CsCl-type thallium chloride was studied in PET-OMat-S (machine-learned potential), where its average volume per atom equals 29.6 Å3/atom. In experiments on TlCl (Pm-3m), the volume is 29.68 Å³/atom (diffraction). A 2D sheet of Sn2SiS6 was studied in r²SCAN, where its calculated Eg equals 1.68 eV. Within AM05, monoclinic MnCrP8 (manganese chromium phosphide) (C2) is found to have a net magnetization of 0.12 μB/atom. orthorhombic ordered Si0.5Ge0.5 (Ama2) (under uniaxial strain of +2% in the [010] direction) was studied in GFN1-xTB (tight binding), where its average volume per atom equals 23.3 Å3/atom. LiY2Pt (Fm-3m) was studied in PBEsol, where its calculated Eg equals 0.00 eV. Within PBEsol, monoclinic Ga6P4SbAs (Pm) (biaxial ε∥ = -2.4%, (001) plane) (remark: doubtful) is found to have an effective mass of electrons of 0.17 mₑ. Within PBEsol, cubic perovskite strontium ferrate(IV) (Pm-3m) (FM) is found to have a D(E) averaged from about 0.4 eV below to about 0.4 eV above EF of 0.244 states/eV per atom, a spin polarization around the Fermi energy of -32.77 % and a largest local magnetic moment (spin contribution) of 2.780 μ_B. Experiment gives SrFeO3 (cubic perovskite, Pm-3m) an ordered moment of 2.7 μB (for Fe, 77 K, stoichiometric, helical order). orthorhombic TiSi (titanium monosilicide) (Cmmm) (biaxial ε∥ = +0.75%, (001) plane) was studied in PBE, where its lowest zone-center optical phonon frequency (negative if imaginary) equals 126.2 cm-1. Hf3Ta2WN6 (P-6) was studied in MACE-MPA-0 (machine-learned potential), where its average volume per atom equals 11.7 Å3/atom. Within r²SCAN, monoclinic RuPdNi2Ge4 (ruthenium palladium nickel germanide) (Pm) (biaxial ε∥ = +1.5%, (001) plane) is found to have a cell length a of 5.736 angstrom, a b of 3.312 angstrom, a cell parameter along the c axis of 6.163 angstrom, a crystal density of 8.730 g cm⁻³, an average nearest-neighbor distance ⟨dNN⟩ of 2.411 angstrom and a d_min(Ge–first shell) of 2.373 angstrom. Within PBE, Ti2SeS (Imm2) (-1.5% biaxial strain in the (100) plane) is found to have a longest Ti–neighbour distance in the first coordination sphere of 2.545 angstrom and an out-of-plane strain normal to (100) of 1.234 %. Within PBEsol, ferroelectric LiNbO3 (R3c) is found to have a lowest zone-center optical phonon frequency (negative if imaginary) of 149.1 cm-1. α-beryllium oxide (uniaxially strained by +3% along [11-20], zero transverse strain) was studied in PBE, where its E_strain equals 7.456 meV per atom and its longitudinal stress in uniaxial tension (+) or compression (−) equals 11.76 GPa. monoclinic ordered Cs0.5Rb0.5Ga3 (Cm) (under +3.6% shear between [010] and [100]) was studied in PBE0@PBE (remark: doubtful: the k-points may have missed a band edge, or a crossing of bands), where its calculated Eg equals 1.09 eV. Within CHGNet 0.3.0 (machine-learned potential), monoclinic Al12As9SbP2 (Pm) (biaxial ε∥ = +1.2%, (010) plane) is found to have an average volume per atom of 23.6 Å3/atom. Within PBEsol, monoclinic Ga5InN6 (gallium indium nitride) (Cm) is found to have a crystal density of 6.317 g cm⁻³, an average nearest-neighbor distance ⟨dNN⟩ of 1.955 angstrom, a cell length a of 16.89 angstrom, a b of 3.232 angstrom, a cell parameter along the c axis of 5.271 angstrom and a conventional unit-cell parameter β of 90.10 degrees. HfO2 (P42/nmc) was studied in r²SCAN, where its average volume per atom equals 10.9 Å3/atom. In experiments on HfO2 (P21/c), the volume is 11.53 Å³/atom (diffraction). Within MACE-MPA-0 (machine-learned potential), In2AlP3 (I-4m2) is found to have a G_VRH of 35.19 GPa, an E_Hill of 91.90 GPa, an elastic stiffness coefficient c11 of 136.0 GPa, an elastic stiffness coefficient c12 of 35.18 GPa, an elastic stiffness coefficient c13 of 64.10 GPa and an elastic stiffness coefficient c33 of 110.9 GPa. rhombohedral Sc5Ga2N7 (scandium gallium nitride) (R-3m) was studied in PBE, where its calculated Eg equals 0.62 eV. anatase-type tin dioxide was studied in MACE-MPA-0 (machine-learned potential) (remark: without LO-TO splitting), where its maximum zone-center phonon frequency (no LO-TO splitting) equals 618 cm-1. As measured, SnO2 (rutile, P42/mnm) has a highest zone-centre phonon of 776 cm⁻¹ (single crystal, B2g, Raman). Within PBE, HfZrNbN3 (I4mm) (+0.8% biaxial strain in the (001) plane) is found to have a cell length a of 3.218 angstrom, a cell parameter along the c axis of 13.57 angstrom, a crystal density of 9.560 g cm⁻³, an average nearest-neighbor distance ⟨dNN⟩ of 2.219 angstrom, a d_min(N–first shell) of 2.154 angstrom and a longest N–neighbour distance in the first coordination sphere of 2.368 angstrom. Within r²SCAN+rVV10, monoclinic InSe (C2/m) (+2.4% biaxial strain in the (001) plane) is found to have an average volume per atom of 26.6 Å3/atom. Within PBEsol, tetragonal NaInZr2O6 (sodium indium zirconium oxide) (P4/mmm) (remark: doubtful) is found to have a D(E) averaged from about 0.2 eV below to about 0.2 eV above EF of 0.098 states/eV per atom. Within LDA, Pb4C3Ge (P-43m) is found to have an incompressibility of 86 GPa.